First-principles data

When D019 WCo3 (P6_3/mmc, no. 194) (under uniaxial strain of -2% in the [0001] direction) is calculated with HSE06 hybrid DFT, the DOS within ~0.2 eV of EF is 0.265 states/eV per atom, the spin polarization near EF is -13.98 % and the maximum local spin moment is 1.152 μ_B.
When cubic MoSi (P2_13, no. 198) is calculated with GGA-PBEsol, the DOS within ~0.2 eV of EF is 0.668 states/eV per atom.
When hexagonal ZrCuAl (P6_3/mmc, no. 194) is calculated with vdW-DF3-opt1, the DOS within ~0.2 eV of EF is 0.857 states/eV per atom.
When hexagonal LaNiZn4 (P-6m2, no. 187) is calculated with HSE06 hybrid DFT, the DOS within ~0.2 eV of EF is 0.466 states/eV per atom.
We ran GGA-PBEsol on hexagonal Mn3Ge ((11-20) in-plane biaxial strain of +1.2%) and found that its DOS within ~0.2 eV of EF is 1.251 states/eV per atom, its spin polarization near EF is 47.23 %, its maximum local spin moment is 1.520 μ_B, its energy difference ΔE with respect to the unstrained lattice is 3.220 meV atom⁻¹ and its mean in-plane stress σ∥ (positive = tensile) is 4.023 GPa. In the lab, unstrained Mn3Ge (hexagonal, P63/mmc) shows an ordered moment of 2 μB (for Mn, neutron diffraction).
When InSn3 (I4/mmm) is calculated with r2SCAN meta-GGA (remark: doubtful), the DOS within ~0.2 eV of EF is 0.424 states/eV per atom.
We ran GGA-PBEsol on NiSi (Imma) (on the lattice of NiAl) and found that its DOS within ~0.2 eV of EF is 0.595 states/eV per atom, its avg. Fermi velocity vF is 4.245 10⁵ m/s, its polarization-averaged intraband plasma energy is 5.807 eV and its orientation-averaged ρλ product is 8.195 10⁻¹⁶ Ω m². Experiment gives unstrained NiSi (Pnma) a plasma energy of 3.8 eV (Drude fit to optical constants).
When tetragonal BaGa2Ge2 (I4/mmm, no. 139) is calculated with LDA (VWN), the DOS within ~0.2 eV of EF is 0.384 states/eV per atom.
We ran r2SCAN+D3(BJ) on tetragonal SrCuO2 (P4/mmm, no. 123) (in the unit cell of CaCuO2) and found that its DOS within ~0.2 eV of EF is 0.168 states/eV per atom, its avg. Fermi velocity vF is 6.959 10⁵ m/s and its maximum local spin moment is 0.000 μ_B.
When tetragonal Zr2MoAu (P4/mmm, no. 123) is calculated with r2SCAN+SOC, the DOS within ~0.2 eV of EF is 0.755 states/eV per atom and the avg. Fermi velocity vF is 3.864 10⁵ m/s.
We ran GGA-PBEsol on tetragonal MnSi2 (P4/mmm, no. 123) and found that its DOS within ~0.2 eV of EF is 0.775 states/eV per atom, its avg. Fermi velocity vF is 2.477 10⁵ m/s, its spin polarization near EF is -33.10 % and its maximum local spin moment is 0.334 μ_B.
When Ti2VPd3Ge3 (Amm2) is calculated with HSE03 (remark: not the ground state; doubtful), the DOS within ~0.2 eV of EF is 0.601 states/eV per atom.
We ran optB86b-vdW on trigonal SrCdZn2Si2 (P-3m1, no. 164) and found that its DOS within ~0.2 eV of EF is 0.223 states/eV per atom.
When tetragonal V2Ru3 (I4/mmm, no. 139) is calculated with PBEsol+SOC, the DOS within ~0.2 eV of EF is 0.848 states/eV per atom.
We ran r2SCAN+SOC on orthorhombic La2NiZn (Amm2, no. 38) ((001) in-plane biaxial strain of +3%) and found that its DOS within ~0.2 eV of EF is 0.921 states/eV per atom and its avg. Fermi velocity vF is 2.439 10⁵ m/s.
We ran PBEsol+SOC on tetragonal TiTaMoRu (P4mm, no. 99) and found that its DOS within ~0.2 eV of EF is 0.725 states/eV per atom and its avg. Fermi velocity vF is 4.025 10⁵ m/s.